Simulation summary

When Si3N4 (P63/m) is measured, the thermal conductivity is 69 W/(m K) (in the basal plane, 300 K). When Si3N4 (β, P63/m) is measured, the thermal conductivity is 180 W/(m K) (single crystal, along c, single grain within a sintered ceramic, thermoreflectance microscopy). We ran Boltzmann equation in PET-MAD, on a structure that the potential relaxed and DFT didn't on Si$_3$N$_4$ (Fd-3m) (temperature: 300) and found that its relative coherence contribution to the lattice thermal conductivity at 300 K (BTE, machine-learned potential) is 1.46 %, its 4ph share of the total scattering rate of heat-carrying phonons at 300 K (phonon BTE with an ML potential) is 1.5 %, its mean free path above which phonons carry half of the heat at 300 K (Boltzmann transport, machine-learned potential) is 169.4 nm, its BTE-calculated a-axis lattice thermal conductivity κ$_L$ at T = 300 K using a machine learning potential (MLP) is 105.99 W/m-K, its κ$_{ph}$,b (300 K, MLIP + BTE) is 105.99 W/m-K and its κ$_L$ along c at 300 K (MLIP-BTE) is 105.99 W/m-K.
We ran G0W0@r2SCAN on the rubidium scandium oxide RbScO$_2$ (P6$_3$/mmc) (gap: G0W0) and found that its calculated minimum direct G0W0 band gap without excitonic effects is 6.45 eV.
When the (100) surface of PtTe5 (P2/m) is calculated with DFT (r2SCAN), the work function φ is 5.0 eV.
We ran DFT (r2SCAN) on Ag2ZnSiTe4 (I-4) and found that its crystal density is 5.67 g/cc and its decomposition energy (negative if stable) is -6 meV/atom.
When the (021) surface of Sr2Ni3Ge5 (Ibam) (no spin) is calculated with DFT (r2SCAN), the work function φ is 3.7 eV.
We ran r2SCAN+U with independent particles and r2SCAN+U's gap, at long wavelengths on the vanadium oxide V$_3$O$_7$ (C2/c) (gap: own, wavelength: 589, thickness: 200) and found that its zero-frequency IPA refractive index n(0) is 2.47 and its Δn(ω→0) in the IPA is 0.098.
When GeO2 (P42/mnm) is measured, the volume is 9.22 Å³/atom (diffraction). When GeO$_2$ (Fdd2) is calculated with DFT (r2SCAN), the atomic volume is 17 Å^3/atom.
When B2 NiSi is calculated with r2SCAN, for the best-conducting or the mean polarisation (remark: above a zero of ε1 at 0.87 eV that is too damped to count), the lowest plasmon excitation energy (polarization-averaged or polarized along the best-conducting direction) is 21.81 eV.
When ordered Y$_2$Te$_{0.5}$S$_{2.5}$ (C2/m) is calculated with TASK, the calculated TASK lowest direct band gap minus fundamental band gap is 0.00 eV.
When Ca3NiMnO6 (R-3c) is calculated with DFT (r2SCAN), the atomic volume is 11 Å^3/atom.
We ran DFT (r2SCAN) on Sr7Pd5 (C2/m) and found that its formation energy from the elements is -0.5 eV atom⁻¹.
When the lithium scandium oxide LiSc$_2$O$_3$ (Cmmm) is calculated with r2SCAN with the coupling to phonons, the γ (r2SCAN) is 4.52 mJ/(mol K²).
When rhombohedral Bi2Te3 (R-3m) is calculated with phonons at Γ and the response to a field (r2SCAN+D4), the total (electronic + ionic) dielectric constant passed to AMSET is 73.4 and the effective polar phonon frequency in energy units is 16 meV.
When CuInSiTe$_4$ (I-4) is calculated with Boltzmann equation in r2SCAN+rVV10, the κ$_L$,max/κ$_L$,min at 300 K (r2SCAN, BTE) is 1.41, the worst-direction phonon thermal conductivity k$_{ph}$ at 300 K (Boltzmann transport, r2SCAN) is 3.73 W/m-K, the mean relative phonon linewidth at 300 K (dispersion-corrected r2SCAN) is 1.2 % and the average lattice thermal conductivity at 300 K from the Boltzmann transport equation with r2SCAN is 4.24 W/m-K.
When Sc$_4$GeS$_3$ (I4/mmm) is calculated with anisotropic Eliashberg theory in r2SCAN, the r2SCAN superconducting critical temperature from the anisotropic Eliashberg equations with any spin–orbit coupling (SOC) correction applied is 0.2 K.
We ran DFT (PBEsol) on Ho6ErS8 (Fm-3m) (remark: 4f moments left out) and found that its magnetization M is 0.0 Bohr magnetons per atom.